First-principles data

r²SCAN+rVV10 gives arsenic selenide (As$_{2}$Se$_{3}$) [C2/m, #12] an E$_{f}$ of -0.12 eV per atom. Experimentally, As2Se3 (P21/c) has a formation enthalpy of -85.9 kJ/mol, or -0.178 eV per atom (at 298 K, by fluorine combustion calorimetry).